formula & space group & case & observed & theory & remark & result \\
\hline
InBSb$_2$ & R3m, rhombohedral & at 1.5 gigapascals & - & AM05 & - & atomic volume 25.0 A^3/atom \\
InGaNAs & P3m1, trigonal & - & - & LDA & - & N(E) within ~0.2 eV of E$_F$ 0.331 states/eV per atom \\
Ag$_2$BiAsSnS$_6$ & P312, trigonal & - & - & MACE-MPA-0 (machine-learned potential) & - & lowest optical phonon frequency at Γ (imaginary shown as negative) -74.20 cm⁻¹ \\
B2 NiSi & Pm-3m & - & NiSi (Pnma): volume 12.15 Å³/atom (diffraction) & PET-OMat-S (machine-learned potential) & - & atomic volume 11.2 A^3/atom \\
Mg2Zn3O5 & R3m & at 8 GPa & - & vdW-DF2 & - & atomic volume 12.1 A^3/atom \\
Ba2ZrTiO6 & Pmm2 & - & - & MACE-MPA-0 (machine-learned potential) & - & atomic volume 14.5 A^3/atom \\
ordered GaSe$_{0.5}$S$_{0.5}$ & P$\bar{6}$m2, hexagonal & at 3 gigapascals & - & SevenNet-0+D3(BJ) (machine-learned potential) & - & atomic volume 21.2 A^3/atom \\
Sr3CrN3 & P63/m & - & - & PW91 & - & N(E) within ~0.4 eV of E$_F$ 0.275 states/eV per atom \\
ordered Si$_{0.5}$Ge$_{0.5}$ & Imm2, orthorhombic & biaxially strained by +1% in the (001) plane & - & GFN1-xTB (tight binding) & - & energy difference ΔE with respect to the unstrained lattice 2.157 meV per atom; direction-averaged in-plane stress σ$_{ip}$ (positive for tension) 1.474 GPa \\
ordered Cd$_{0.5}$Hg$_{0.5}$S & Cm, monoclinic & uniaxial strain ∥ [100]: -0.5% & - & PBEsol & doubtful: the gap is so narrow that the bands may be inverted & CBM effective mass 0.04 m0 \\
Al3PAsSb & P3m1 & -2% uniaxial strain along [11-20] & - & PBE & - & atomic volume 24.4 A^3/atom \\
Mo$_5$CrN$_6$ & C2/m, monoclinic & biaxially strained by -1% in the (001) plane & - & PBEsol & - & N(E) within ~0.4 eV of E$_F$ 0.547 states/eV per atom; energy difference ΔE with respect to the unstrained lattice 4.515 meV per atom; direction-averaged in-plane stress σ$_{ip}$ (positive for tension) -7.456 GPa \\
WSnS$_3$Te & P2$_1$/m, monoclinic & - & - & r2SCAN+rVV10 & without LO-TO splitting & highest-frequency Γ mode without LO–TO splitting 398 cm⁻¹ \\
RbNiHfO4 & Imm2 & - & - & r2SCAN & - & net magnetization 0.00 μB per atom \\
ordered Hf$_{0.75}$Zr$_{0.25}$O$_2$ & Pmm2, orthorhombic & cell parameters taken from Hf$_3$TiO$_8$ & - & SCAN & - & hole conductivity effective mass (directional harmonic mean) 1.231 m0 \\
InGaNSb & R3m & - & - & PBE & - & ΔE$_f$ 0.14 eV/atom \\
Hf2ZrO6 & P-3m1 & - & - & PBEsol & - & ΔE$_f$ -3.51 eV/atom \\
Pb2SnGeF8 & P4mm & - & - & LDA & doubtful: it includes the strain energy of another functional's geometry & ΔE$_f$ -2.48 eV/atom \\
Ge$_2$N$_2$O & Cmc2$_1$, orthorhombic & - & - & revPBE+D3(BJ) & - & hole conductivity effective mass (directional harmonic mean) 1.816 m0 \\
ordered Hf$_{0.25}$Ti$_{0.25}$Zr$_{0.5}$O$_2$ & I$\bar{4}$2m, tetragonal & - & - & PBEsol & - & lowest optical phonon frequency at Γ (imaginary shown as negative) 100.8 cm⁻¹; mean electronic dielectric constant ε$_∞$ 5.671; n$_{avg}$ (long-wavelength limit, mean over directions) 2.381; linear birefringence (e-ray index minus o-ray index) -0.149 \\
Al$_7$P$_4$As$_3$ & Cm, monoclinic & - & - & GFN1-xTB (tight binding) & without LO-TO splitting & highest-frequency Γ mode without LO–TO splitting 411 cm⁻¹ \\
ScP & Fm-3m & on the lattice of ScAs & - & r2SCAN+rVV10 & without LO-TO splitting & highest-frequency Γ mode without LO–TO splitting 249 cm⁻¹ \\
B1 NaF & - & - & band gap 11.5 eV (approximate value) & GW (G₀W₀@PBE) & - & computed lowest direct bandgap 10.57 eV \\
SiC$_7$ & P$\bar{4}$3m, cubic & biaxially strained by +1% in the (001) plane & - & PBE & - & ε$_s$ 7.2 \\